Q: What does r²SCAN give for CuCd2InS4 (space group I-42m)?
A: The optical dielectric constant calculated with r2SCAN is 7.19.

Q: What does r²SCAN give for the (105) surface of Ta2NbC3 (space group Immm)?
A: The vacuum work function is 3.67 eV.

Q: What does r2SCAN+rVV10 give for the hafnium nitride Hf₄N₅ (space group #87)?
A: The elongation of the Wulff polyhedron is 1, the Wulff shape flatness is 1, the Wulff area fraction of the main facet family is 58 %, the weighted surface energy of the Wulff shape is 1.72 J/m2, the formation energy of a 5 nm nanoparticle is -1.736 eV per atom and the sphericity of the Wulff shape is 0.85.

Q: What does r²SCAN give for the magnesium mercury telluride MgHg₄Te₅ (space group #82)?
A: The shear modulus is 14 GPa and the Young's modulus E is 37 GPa.

Q: What does r2SCAN+rVV10 give for n = 2 Ruddlesden–Popper Ti₂Sr₃O₇?
A: The cell volume per atom is 12.8 Å³/atom.
Experimentally, it has a volume of 12.92 Å³/atom (diffraction).

Task: estimate the r2SCAN+rVV10 result for the (20-21) surface of Lu (space group P63/mmc).
Answer: surface energy σ 1.37 J/m2

Task: estimate the r2SCAN+rVV10 result for the tungsten aluminum germanide WAlGe (space group #153) (remark: 49% if the elements aren't told apart).
Answer: Wulff area fraction of the main facet family 26 %

Q: What does r2SCAN+rVV10 give for thallium bismuth sulfide (space group #166)?
A: The cell volume per atom is 26.8 Å³/atom.
In the lab, it shows a volume of 26.59 Å³/atom (295 K, diffraction).